Simulation summary

BLYP predicts that Mg3SeTe2 (P3m1, no. 156) has a calculated min. direct gap of 1.815 eV.
HSEsol predicts that ordered Si0.5Ge0.5 (Pmma, no. 51) ((010) biaxial strain, ε = +3%) has a calculated min. direct gap of 0.791 eV.
WC predicts that β-quartz SiO2 has a calculated min. direct gap of 6.426 eV. As measured, SiO2 (P42/mnm) has an optical gap of 8.75 eV (single crystal, 290 K, optical absorption threshold).
HSE06@PBE predicts that GaAl2N3 (P3m1, no. 156) has a calculated min. direct gap of 4.131 eV. When GaAl2N3 (alloy, P63mc) is measured, the band gap is 4.87 eV (film, optical transmittance and reflectance).
GW (G₀W₀@PBE) gives SiC (P3m1, no. 156) a calculated min. direct gap of 3.813 eV. Experimentally, SiC (3C, F-43m) has a smallest direct gap of 6.0 eV (298 K).
DFT-r2SCAN predicts that AlAs ((001) biaxial strain, ε = -4.5%) has a calculated min. direct gap of 2.810 eV. In the lab, unstrained AlAs (F-43m) shows a smallest direct gap of 3.0 eV (298 K).
HSE06@PBE predicts that Na4B2O5 (C2/c, no. 15) ((100) biaxial strain, ε = -1%) has a calculated min. direct gap of 5.503 eV.
GLLB-SC predicts that ordered Sn0.25Si0.75O2 (P3, no. 143) (at 1.5 GPa) has a calculated min. direct gap of 6.781 eV.